Within r²SCAN+U, ilmenite-type LiTaO3 (space group R-3) is found to have a volume of 11 Å³/atom. In the lab, LiTaO3 (R3c) shows a volume of 10.57 Å³/atom (293 K, diffraction).

TaNbMoB6 (space group P-6m2) was studied in r²SCAN, where its volume equals 9 Å³/atom.